Calculated properties

O3-type sodium chromium disulfide, -3% biaxial strain in the (0001) plane | B3LYP | calculated band gap: 2.63 eV
LiMnTiF6 [P321] | PBE+U | a: 8.848 Å | lattice parameter c: 4.789 Å [experiment: a = 8.755, c = 4.701 Å (trigonal, LiMnGaF6 type)]
L10 FeNi, started as P4/mmm | DFT (LDA) | net spin moment: 1.60 Bohr magnetons per atom [experiment: Fe0.5Ni0.5 (alloy, Fm-3m): saturation moment per atom 1.65 μB (magnetisation)]
Eu2MgTi3O9 [Fmm2] | PBE+U | a: 7.707 Å | lattice constant b: 23.29 Å | lattice parameter c: 7.755 Å
K₈SeO₃ [Pm3̄m] | DFT-PBE | effective mass of electrons: 0.37 mₑ
Ba₃Si₆N₄O₉ [P3], +3% biaxial strain in the (0001) plane | DFT-PBEsol | a: 7.494 Å | lattice parameter c: 6.615 Å | mass density: 4.029 g/cm3 | mean nearest-neighbor separation: 1.804 Å | minimum distance from Ba to its nearest neighbors: 2.666 Å | longest Ba bond length in the first coordination shell: 3.107 Å
Hg₃MgGe₂Se₈ [C2], -0.8% biaxial strain in the (001) plane | PET-OMat-S (machine-learned potential) | E_strained − E_unstrained: 0.705 meV atom⁻¹ | mean in-plane stress (negative in compression): -0.516 GPa
ScGe (scandium monogermanide) [Cmcm], -0.5% biaxial strain in the (100) plane | MACE-MPA-0 (machine-learned potential) | E_strained − E_unstrained: 0.535 meV atom⁻¹ | mean in-plane stress (negative in compression): -0.900 GPa
SrEuAsI [R3m] | HSEsol | net spin moment: 1.75 Bohr magnetons per atom
Hf₃Si₃N₈ [C2] | DFT-PBE | volume: 11.8 A^3/atom
SiC (silicon carbide) [Fm3̄m], on the lattice of GeC | DFT (LDA) | calculated band gap: 0.00 eV [experiment: unstrained SiC (α (hexagonal), P63mc): band gap 2.9 eV]
TaZrC₂ [R3̄m], +1.2% shear strain between [0001] and [1-100] | MACE-MPA-0 (machine-learned potential) | E_strained − E_unstrained: 1.276 meV atom⁻¹ | tangential stress: 2.839 GPa
Al₂InSb₂As [Imm2] | HSE06@PBE | calculated minimum direct band gap: 1.400 eV
HfZrO₄ (HZO) [P4̄m2], +3% shear strain between [001] and [110] | GW (G₀W₀@PBE) | calculated band gap: 5.92 eV
GaAg₂BC₂ [P6̄m2] | SevenNet-0 (machine-learned potential) | formation energy: 0.90 eV atom⁻¹
MoMnS₃ [P2₁/m], on the lattice of TiMoS3 | DFT (LDA) | calculated band gap: 0.00 eV